Computed values

Crystal  Symmetry  Case  Functional  Remark  Highest Γ-point phonon frequency [cm-1]  experiment
InGa4P5  R3m  -  PET-OMat-S (machine-learned potential)  without LO-TO splitting  373  -
PdNi$_2$Sn$_4$  R$\bar{3}$m, rhombohedral  at a pressure of 16 GPa  r2SCAN  without LO-TO splitting  270  -
ZnHgTe2  P3m1  -3% biaxial strain in the (11-20) plane  Stillinger-Weber (force field)  without LO-TO splitting  277  -
Bi$_2$Se$_3$  P2$_1$/m, monoclinic  (100) biaxial strain, ε = -3%  r2SCAN  without LO-TO splitting  183  unstrained Bi2Se3 (rhombohedral, R-3m): highest zone-centre phonon 174 cm⁻¹ (Raman spectroscopy)
alpha-PbO2-type GeO$_2$  Pbcn, orthorhombic  [001]–[010] shear strain: +5.4%  AM05  without LO-TO splitting  782  unstrained GeO2 (rutile-type, P42/mnm): highest zone-centre phonon 873 cm⁻¹ (300 K, micro-Raman spectroscopy)
PbGeTeO$_6$  P312, trigonal  -  r2SCAN  without LO-TO splitting  704  -
MgLaCu$_2$  Fm$\bar{3}$m, cubic  (111) biaxial strain, ε = +3.6%  r2SCAN  without LO-TO splitting  245  -
Au2AgSn  I-4m2  -  MACE-MPA-0 (machine-learned potential)  without LO-TO splitting  118  -
chalcopyrite AgAlSe$_2$  -  [100] axis strained uniaxially by -1%  PBEsol  without LO-TO splitting  353  -
AuGeP  R3m  -  PBEsol  without LO-TO splitting  457  -
BaSe$_3$  P$\bar{4}$2$_1$m, tetragonal  [100] axis strained uniaxially by +2.4%  PBEsol  without LO-TO splitting  242  -
La$_3$Pb$_2$Ga  P$\bar{3}$m1, trigonal  -  PBEsol  without LO-TO splitting  116  -